{"formula": "HfO2 (hafnium oxide)", "sg": "Pbca, No. 61", "xc": "DFT (r2SCAN)", "cell volume per atom [Å3/atom]": 13.1, "expt.": "volume = 11.04 Å³/atom (diffraction)"}
{"formula": "BaNi3Ge2", "sg": "P63/mmc", "xc": "DFT (r2SCAN)", "ρ_calc [g/cm3]": 7.16, "decomposition energy (negative if stable) [meV/atom]": 22, "energy of cohesion [eV per atom]": 4.37, "total DOS at the Fermi energy [per eV per atom]": 0.54}
{"formula": "(101) Bi2O2ICl2 surface", "sg": "P-1, No. 2", "xc": "r2SCAN+rVV10", "surface energy per unit area [J/m²]": 0.42}
{"formula": "ordered Ge0.75Si0.25S2", "sg": "P-4, No. 81", "xc": "DFT (r2SCAN)", "static dielectric constant κ": 7.8}